DFT results

Task: estimate the PW91 result for WMoZn12 (R-3m).
Answer: largest spin moment on one atom 0.191 μB

Task: estimate the PBE+U result for PtFeRu2O6 (Cmmm).
Answer: largest spin moment on one atom 3.750 μB

Task: estimate the r2SCAN meta-GGA result for MnVO2F2 (Ama2).
Answer: largest spin moment on one atom 4.450 μB

When unstrained CrVO4 (CrVO4 type, Cmcm) is measured, the ordered moment is 2.1 μB (for Cr, neutron diffraction).
Q: What does DFT-LDA give for chromium(III) vanadate (Cmcm) (on the lattice of CrPO4)?
A: The largest spin moment on one atom is 2.207 μB.

Task: estimate the GGA-PBEsol result for a two-dimensional crystal of VSeTe (+3% uniaxial strain along a shortest lattice vector).
Answer: largest spin moment on one atom 1.021 μB

Q: What does GGA-PBE give for Sr2SiMnO6 (P-3m1) (remark: not the ground state)?
A: The largest spin moment on one atom is 2.790 μB.

Task: estimate the GGA-PBE result for Cr4GaS8 (F-43m) (on the lattice of V4GaS8).
Answer: largest spin moment on one atom 2.690 μB

Experimentally, MnTe (P63/mmc) at ambient pressure has an ordered moment of 4.35 μB (single crystal, for Mn, single-crystal neutron diffraction at 90 K).
Task: estimate the GGA-PBEsol result for manganese monotelluride (I-4m2) (at 1.5 GPa).
Answer: largest spin moment on one atom 3.977 μB